Simulation summary

chalcopyrite copper gallium telluride, uniaxial strain ∥ [100]: +3% by HISS+SOC -> computed smallest valence-to-conduction band gap at the same k-point 1.479 eV, strain energy E_s 3.968 meV per atom, tension-positive uniaxial stress 1.586 GPa; vs expt.: CuGaTe2 (I-42d): band gap 1.24 eV (300 K, p-type)
rhombohedral Ag2CV2 in R-3m, rhombohedral by PBEsol -> c33 239.5 GPa, c44 45.22 GPa, free-carrier plasma energy averaged over all directions 3.857 eV, intraband plasma frequency ω_p (E ∥ ab) 4.126 eV, c-axis Drude plasma frequency 3.252 eV, ρ_0λ averaged over transport directions 11.74 10⁻¹⁶ Ω m²
hexagonal CsRbS in P6_3/mmc, hexagonal by LDA -> formation energy -1.14 eV per atom
hexagonal vanadium disulfide in P6_3mc, hexagonal by rVV10 -> D(E) averaged from about 0.2 eV below to about 0.2 eV above E_F 0.577 states/eV per atom, spin polarization P close to the Fermi level 3.48 %, maximum atom-resolved spin moment 0.496 Bohr magnetons
trigonal InLuMg2Y2 in P-3m1, trigonal by r2SCAN -> D(E) averaged from about 0.2 eV below to about 0.2 eV above E_F 0.717 states/eV per atom
Hf3S3Se2Te in R3 by optB88-vdW -> atomic volume 25.2 Å^3/atom
wolframite-type NiMoO4 in P2/c, +1% biaxial strain in the (010) plane by r2SCAN+rVV10 (remark: not the ground state) -> computed energy gap 1.51 eV; vs expt.: unstrained NiMoO4 (P2/c): band gap 1.7 eV (polycrystal, 295 K, optical reflectance edge)
rhombohedral Sc2SiTe in R-3m, rhombohedral, (10-10) in-plane biaxial strain of +1% by HSE06 -> lowest q = 0 optical phonon frequency ν_opt (minus sign if imaginary) 125.6 cm⁻¹